First-principles data

Within r2SCAN, at 300 K with vibrations, tetragonal NaInS$_{2}$ [I$\bar{4}$2d] is found to have an equilibrium volume at 300 K (r2SCAN + phonons) of 26.49 Å^3/atom. When NaInS2 (R-3m) is measured, the volume is 20.76 Å³/atom (diffraction).

rhombohedral Li$_{2}$HF [R$\bar{3}$m] was studied in r2SCAN, at 300 K with vibrations, where its equilibrium volume at 300 K (r2SCAN + phonons) equals 8.53 Å^3/atom.

Within r2SCAN, at 300 K with vibrations, tetragonal Rb$_{4}$Au$_{2}$O [I4/mmm] is found to have an equilibrium volume at 300 K (r2SCAN + phonons) of 38.18 Å^3/atom.

tetragonal Ho$_{2}$CrO$_{6}$ [I4$_{1}$/acd] was studied in r2SCAN, at 300 K with vibrations, where its equilibrium volume at 300 K (r2SCAN + phonons) equals 12.45 Å^3/atom.

NdNbO4 [C2/c] was studied in r2SCAN, at 300 K with vibrations, where its equilibrium volume at 300 K (r2SCAN + phonons) equals 13.63 Å^3/atom. When it is measured, the volume is 13.22 Å³/atom (diffraction).

trigonal Ti$_{2}$BC [P$\bar{3}$m1] was studied in r2SCAN, at 300 K with vibrations, where its equilibrium volume at 300 K (r2SCAN + phonons) equals 10.80 Å^3/atom.

hexagonal KCuTe [P6$_{3}$/mmc] was studied in r2SCAN+rVV10, at 300 K with vibrations, where its equilibrium volume at 300 K (r2SCAN + phonons) equals 28.49 Å^3/atom. Measurements on it find a volume of 28.57 Å³/atom (diffraction).

DyPt3Ga2 [P63/mmc] was studied in r2SCAN, at 300 K with vibrations, where its equilibrium volume at 300 K (r2SCAN + phonons) equals 17.23 Å^3/atom.

trigonal CaCu$_{2}$S$_{2}$ [P$\bar{3}$m1] was studied in r2SCAN, at 300 K with vibrations, where its equilibrium volume at 300 K (r2SCAN + phonons) equals 17.45 Å^3/atom.

Within r2SCAN, at 300 K with vibrations, SrAg4Cd2 [I4/mmm] is found to have an equilibrium volume at 300 K (r2SCAN + phonons) of 21.79 Å^3/atom.

Within r2SCAN, at 300 K with vibrations, Mg3Rh4As [Im-3m] is found to have an equilibrium volume at 300 K (r2SCAN + phonons) of 14.37 Å^3/atom.

trigonal lithium zirconium nitride (Li$_{2}$ZrN$_{2}$) [P$\bar{3}$m1] was studied in r2SCAN, at 300 K with vibrations, where its equilibrium volume at 300 K (r2SCAN + phonons) equals 10.29 Å^3/atom.